Calculations on AgScSe2 [R-3m] (temperature: 300, bands: hse06, carriers: holes, doping: 19) with AMSET without the carriers' screening of phonons (r2SCAN's bands fitted to HSE06's, with spin-orbit coupling) yield a p-type carrier mobility at 300 K computed with AMSET of 78 cm²/(V s), an AMSET-calculated p-type mobility at 300 K along the axis with the second-highest mobility of 101 cm²/(V s), a relative contribution of polar optical phonons to hole scattering in the pure crystal at 300 K of 98 %, a 1/τ_POP (holes, pure crystal, 300 K) of 69.5 per ps, a μ_h (p = 10¹⁹ cm⁻³, 300 K, AMSET) of 58 cm²/(V s) and a hole conductivity σ_p from AMSET (10¹⁹ holes/cm³, 300 K) of 93 S/cm. With AMSET without the carriers' screening of phonons (r2SCAN's bands fitted to HSE06's, with spin-orbit coupling), we obtain for NaBiTeSe [R3m] (temperature: 300, bands: hse06, carriers: holes, doping: 19) a p-type carrier mobility at 300 K computed with AMSET of 8 cm²/(V s), an AMSET-calculated p-type mobility at 300 K along the axis with the second-highest mobility of 10 cm²/(V s), a relative contribution of polar optical phonons to hole scattering in the pure crystal at 300 K of 95 %, a 1/τ_POP (holes, pure crystal, 300 K) of 183.7 per ps, a μ_h (p = 10¹⁹ cm⁻³, 300 K, AMSET) of 8 cm²/(V s) and a hole conductivity σ_p from AMSET (10¹⁹ holes/cm³, 300 K) of 13 S/cm. With AMSET without the carriers' screening of phonons (r2SCAN's bands fitted to HSE06's, with spin-orbit coupling), we obtain for Ag2CdSiTe3S [Cm] a p-type carrier mobility at 300 K computed with AMSET of 59 cm²/(V s), an AMSET-calculated p-type power factor maximized over carrier concentration at 300 K of 7.4 μW/(cm K²), an AMSET thermopower at 300 K for 10¹⁹ cm⁻³ hole doping of 279 μV/K, a ZT_max (p-type, T = 300 K, κ_ph assumed) of 0.19, an AMSET-calculated p-type mobility at 300 K along the axis with the second-highest mobility of 35 cm²/(V s) and a 1/τ_POP (holes, pure crystal, 300 K) of 52.9 per ps. With AMSET without the carriers' screening of phonons (r2SCAN's bands fitted to HSE06's, with spin-orbit coupling), we obtain for PbTe [P63/mmc] (temperature: 300, bands: hse06, carriers: holes, doping: 19) a p-type carrier mobility at 300 K computed with AMSET of 1360 cm²/(V s), an AMSET-calculated p-type mobility at 300 K along the axis with the second-highest mobility of 1889 cm²/(V s), a relative contribution of polar optical phonons to hole scattering in the pure crystal at 300 K of 99 %, a 1/τ_POP (holes, pure crystal, 300 K) of 22.3 per ps, a μ_h (p = 10¹⁹ cm⁻³, 300 K, AMSET) of 295 cm²/(V s) and a hole conductivity σ_p from AMSET (10¹⁹ holes/cm³, 300 K) of 473 S/cm. Experimentally, PbTe (Fm-3m) has a hole mobility of 840 cm²/(V s) (300 K, p-type). With AMSET without the carriers' screening of phonons (r2SCAN's bands fitted to HSE06's, with spin-orbit coupling), we obtain for BaGe2P2 [P42mc] (temperature: 300, bands: hse06, carriers: holes, doping: 19) a p-type carrier mobility at 300 K computed with AMSET of 104 cm²/(V s), an AMSET-calculated p-type mobility at 300 K along the axis with the second-highest mobility of 106 cm²/(V s), a relative contribution of polar optical phonons to hole scattering in the pure crystal at 300 K of 100 %, a 1/τ_POP (holes, pure crystal, 300 K) of 47.7 per ps, a μ_h (p = 10¹⁹ cm⁻³, 300 K, AMSET) of 77 cm²/(V s) and a hole conductivity σ_p from AMSET (10¹⁹ holes/cm³, 300 K) of 124 S/cm. With AMSET (r2SCAN's bands fitted to HSE06's, with spin-orbit coupling), we obtain for PbS3 [P21/m] a p-type carrier mobility at 300 K computed with AMSET of 137 cm²/(V s), an AMSET-calculated p-type power factor maximized over carrier concentration at 300 K of 8.5 μW/(cm K²), an AMSET thermopower at 300 K for 10¹⁹ cm⁻³ hole doping of 163 μV/K, a ZT_max (p-type, T = 300 K, κ_ph assumed) of 0.21, an AMSET-calculated p-type mobility at 300 K along the axis with the second-highest mobility of 127 cm²/(V s) and a 1/τ_POP (holes, pure crystal, 300 K) of 53.6 per ps. Calculations on BaLaThCuAu2Bi4 [Cc] (temperature: 300, bands: hse06, carriers: holes, doping: 19) with AMSET without the carriers' screening of phonons (r2SCAN's bands fitted to HSE06's, with spin-orbit coupling) yield a p-type carrier mobility at 300 K computed with AMSET of 281 cm²/(V s), an AMSET-calculated p-type mobility at 300 K along the axis with the second-highest mobility of 210 cm²/(V s), a relative contribution of polar optical phonons to hole scattering in the pure crystal at 300 K of 97 %, a 1/τ_POP (holes, pure crystal, 300 K) of 12.2 per ps, a μ_h (p = 10¹⁹ cm⁻³, 300 K, AMSET) of 184 cm²/(V s) and a hole conductivity σ_p from AMSET (10¹⁹ holes/cm³, 300 K) of 294 S/cm. Calculations on half-Heusler ScNiBi [F-43m] (temperature: 300, bands: hse06, carriers: holes, doping: 19) with AMSET without the carriers' screening of phonons (r2SCAN's bands fitted to HSE06's, with spin-orbit coupling) yield a p-type carrier mobility at 300 K computed with AMSET of 414 cm²/(V s), an AMSET-calculated p-type mobility at 300 K along the axis with the second-highest mobility of 414 cm²/(V s), a relative contribution of polar optical phonons to hole scattering in the pure crystal at 300 K of 93 %, a 1/τ_POP (holes, pure crystal, 300 K) of 9.3 per ps, a μ_h (p = 10¹⁹ cm⁻³, 300 K, AMSET) of 231 cm²/(V s) and a hole conductivity σ_p from AMSET (10¹⁹ holes/cm³, 300 K) of 376 S/cm. With AMSET without the carriers' screening of phonons (r2SCAN's bands fitted to HSE06's, with spin-orbit coupling), we obtain for half-Heusler TiCoSb a p-type carrier mobility at 300 K computed with AMSET of 43 cm²/(V s), an AMSET-calculated p-type power factor maximized over carrier concentration at 300 K of 32.7 μW/(cm K²), an AMSET thermopower at 300 K for 10¹⁹ cm⁻³ hole doping of 420 μV/K, a ZT_max (p-type, T = 300 K, κ_ph assumed) of 0.60, an AMSET-calculated p-type mobility at 300 K along the axis with the second-highest mobility of 43 cm²/(V s) and a 1/τ_POP (holes, pure crystal, 300 K) of 26.6 per ps. Calculations on In7GaP8 [F-43m] with AMSET without the carriers' screening of phonons (r2SCAN's bands fitted to HSE06's, with spin-orbit coupling) yield a p-type carrier mobility at 300 K computed with AMSET of 145 cm²/(V s), an AMSET-calculated p-type power factor maximized over carrier concentration at 300 K of 21.0 μW/(cm K²), an AMSET thermopower at 300 K for 10¹⁹ cm⁻³ hole doping of 301 μV/K, a ZT_max (p-type, T = 300 K, κ_ph assumed) of 0.36, an AMSET-calculated p-type mobility at 300 K along the axis with the second-highest mobility of 145 cm²/(V s) and a 1/τ_POP (holes, pure crystal, 300 K) of 18.7 per ps. With AMSET without the carriers' screening of phonons (r2SCAN's bands fitted to HSE06's, with spin-orbit coupling), we obtain for La3Cu3Bi2Sb2 [I213] (temperature: 300, bands: hse06, carriers: holes, doping: 19) a p-type carrier mobility at 300 K computed with AMSET of 401 cm²/(V s), an AMSET-calculated p-type mobility at 300 K along the axis with the second-highest mobility of 401 cm²/(V s), a relative contribution of polar optical phonons to hole scattering in the pure crystal at 300 K of 97 %, a 1/τ_POP (holes, pure crystal, 300 K) of 10.3 per ps, a μ_h (p = 10¹⁹ cm⁻³, 300 K, AMSET) of 269 cm²/(V s) and a hole conductivity σ_p from AMSET (10¹⁹ holes/cm³, 300 K) of 431 S/cm. With AMSET in r2SCAN with spin-orbit coupling, we obtain for TmTh2Pt2AgSn3 [P3m1] (temperature: 300, carriers: holes, doping: 19) a p-type carrier mobility at 300 K computed with AMSET of 670 cm²/(V s), an AMSET thermopower at 300 K for 10¹⁹ cm⁻³ hole doping of 242 μV/K and an AMSET-calculated p-type power factor maximized over carrier concentration at 300 K of 47.9 μW/(cm K²). Calculations on cinnabar HgTe [P3121] (temperature: 300, bands: hse06, carriers: holes, doping: 19) with AMSET without the carriers' screening of phonons (r2SCAN's bands fitted to HSE06's, with spin-orbit coupling) yield a p-type carrier mobility at 300 K computed with AMSET of 13 cm²/(V s), an AMSET-calculated p-type mobility at 300 K along the axis with the second-highest mobility of 14 cm²/(V s), a relative contribution of polar optical phonons to hole scattering in the pure crystal at 300 K of 94 %, a 1/τ_POP (holes, pure crystal, 300 K) of 118.3 per ps, a μ_h (p = 10¹⁹ cm⁻³, 300 K, AMSET) of 13 cm²/(V s) and a hole conductivity σ_p from AMSET (10¹⁹ holes/cm³, 300 K) of 21 S/cm. Experimentally, HgTe (F-43m) has a hole mobility of 100 cm²/(V s) (295 K). With AMSET without the carriers' screening of phonons (r2SCAN's bands fitted to HSE06's, with spin-orbit coupling), we obtain for half-Heusler ScPtSb a p-type carrier mobility at 300 K computed with AMSET of 530 cm²/(V s), an AMSET-calculated p-type power factor maximized over carrier concentration at 300 K of 25.1 μW/(cm K²), an AMSET thermopower at 300 K for 10¹⁹ cm⁻³ hole doping of 229 μV/K, a ZT_max (p-type, T = 300 K, κ_ph assumed) of 0.53, an AMSET-calculated p-type mobility at 300 K along the axis with the second-highest mobility of 530 cm²/(V s) and a 1/τ_POP (holes, pure crystal, 300 K) of 9.9 per ps. With AMSET without the carriers' screening of phonons (r2SCAN's bands fitted to HSE06's, with spin-orbit coupling), we obtain for GeS [R-3m] (temperature: 300, bands: hse06, carriers: holes, doping: 19) a p-type carrier mobility at 300 K computed with AMSET of 74 cm²/(V s), an AMSET-calculated p-type mobility at 300 K along the axis with the second-highest mobility of 74 cm²/(V s), a relative contribution of polar optical phonons to hole scattering in the pure crystal at 300 K of 67 %, a 1/τ_POP (holes, pure crystal, 300 K) of 26.7 per ps, a μ_h (p = 10¹⁹ cm⁻³, 300 K, AMSET) of 47 cm²/(V s) and a hole conductivity σ_p from AMSET (10¹⁹ holes/cm³, 300 K) of 75 S/cm. Experiment gives GeS (orthorhombic, Pnma) a hole mobility of 90 cm²/(V s). Calculations on wurtzite AlAs [P63mc] (temperature: 300, bands: hse06, carriers: holes, doping: 19) with AMSET (r2SCAN's bands fitted to HSE06's, with spin-orbit coupling) yield a p-type carrier mobility at 300 K computed with AMSET of 175 cm²/(V s), an AMSET-calculated p-type mobility at 300 K along the axis with the second-highest mobility of 217 cm²/(V s), a relative contribution of polar optical phonons to hole scattering in the pure crystal at 300 K of 89 %, a 1/τ_POP (holes, pure crystal, 300 K) of 14.0 per ps, a μ_h (p = 10¹⁹ cm⁻³, 300 K, AMSET) of 72 cm²/(V s) and a hole conductivity σ_p from AMSET (10¹⁹ holes/cm³, 300 K) of 116 S/cm. Experiment gives AlAs (F-43m) a hole mobility of 105 cm²/(V s) (300 K).